First-principles data

At the r²SCAN+SOC level, the Ga3 Ti1(1 1 1) surface [Pm-3m] (film thickness 11.4 Å) shows a density of states within about 0.2 eV of the Fermi level of 0.291 states/eV per atom.
At the r²SCAN+D3(BJ) level, Ca2SnGe [Amm2] shows a density of states within about 0.4 eV of the Fermi level of 0.406 states/eV per atom.
In experiments on ScAg (Pm-3m), a = 3.412 Å (CsCl type, 298 K). According to GGA-PBEsol, B2 ScAg has a lattice constant a of 3.381 Å, a density of 6.565 g/cm³, a mean distance to the nearest neighbour of 2.928 Å and a shortest distance between two atoms of 2.928 Å.
At the GGA-PBE level, a nanosheet of Al1 In1 S1 Te2 shows a density of states within about 0.4 eV of the Fermi level of 0.298 states/eV per atom.
Experimentally, Li (Im-3m) has a plasma energy of 6.4 eV (Drude fit to optical data). According to PBE+rVV10L, bcc Li has a Drude plasma energy (mean over directions) of 6.699 eV and a resistivity times mean free path, ρλ (mean over directions) of 9.493 10⁻¹⁶ Ω m².
At the PET-OMat-S (machine-learned potential) level, Pt substituting for Ni (site 2 of 3) in FeNiB [Amm2] (1 in 8) shows a substitution energy of 0.51 eV.
In experiments on Hg1 S1 (P3121), the formation enthalpy is -58.2 kJ/mol (298 K, red form). At the PET-OMAD-S (machine-learned potential) level, Hg1 S1 [P63mc] shows a formation energy of -0.19 eV/atom.
As measured, bulk BaZrS3 (distorted perovskite, Pnma) has a band gap of 1.81 eV (ceramic, 300 K, photoluminescence). According to HSE06@PBE, the (001) surface of perovskite BaZrS3 [Pnma] (13.9 Å film) has a computed band gap of 2.09 eV.
According to r²SCANh, As1 Nb1 P1 Ta1 [Cm] (remark: doubtful: it includes the strain energy of another functional's geometry) has an energy of mixing from TaNbP2 and TaNbAs2 in the Cm structure of 9.127 meV/atom.
At the GGA-PBE level, Li2 Nb1 O6 Ta1 [R-3] shows a bulk modulus of 143 GPa.
At the GGA-PBEsol level, Fe2 Ni3 [R-3m] shows a volume of 10.7 Å³/atom.
According to GGA-PBE, Bi3SbSe2Te4 [Cm] has a computed smallest direct gap of 0.192 eV.